Calculated properties

Hf2TiInC (space group P4/mmm) | DFT-r2SCAN | average volume per atom 17.2 Å3/atom
Si5CGe4 (space group I-4m2), at 6 GPa | DFT-HSE06 | near-Fermi-level density of states (DOS, window half-width ≈ 0.2 eV) 0.016 states/eV per atom
ordered HgS0.5Se0.5 (space group P-4m2) | SCAN+rVV10 | ΔEf -0.18 eV/atom
ordered VW0.5Mo0.5 (space group Fm-3m), at 6 GPa | PET-MAD-S 1.6 (machine-learned potential) (remark: without LO-TO splitting) | highest-frequency Γ mode without LO–TO splitting 275 1/cm
orthorhombic tungsten diphosphide, +2% biaxial strain in the (001) plane, other dimensions held | PET-OMAD-S (machine-learned potential) (remark: without LO-TO splitting) | highest-frequency Γ mode without LO–TO splitting 496 1/cm; vs measured: unstrained WP2 (Cmc21): highest zone-centre phonon 550 cm⁻¹ (single crystal, Raman scattering)
Nb7Au (space group P4/mmm), at 4 GPa | DFT-HSE06 | near-Fermi-level density of states (DOS, window half-width ≈ 0.2 eV) 0.610 states/eV per atom
InAl2As3 (space group I-4m2) | DFT-PBEsol | K0 66 GPa
LiAgO2 (space group Pmna) | DFT-r2SCAN | ΔEf -0.87 eV/atom
Heusler MnCo2Si, +3% biaxial strain in the (110) plane | DFT-HSE06 | calculated electronic band gap 0.00 eV; vs measured: unstrained MnCo2Si (full-Heusler, Fm-3m): band gap 0 eV (metallic, no gap)
AuIn2 (space group P4/mmm), on the lattice of PdIn2 | optB88-vdW (remark: doubtful) | mean Fermi speed 10.48 10⁵ m/s
SrAuCuGe2 (space group I-4m2), +0.75% biaxial strain in the (001) plane | MS-B86bl | calculated electronic band gap 0.00 eV
BiIn2SbTe6 (space group Cm) | r2SCAN+D3(BJ)+SOC | near-Fermi-level density of states (DOS, window half-width ≈ 0.2 eV) 0.096 states/eV per atom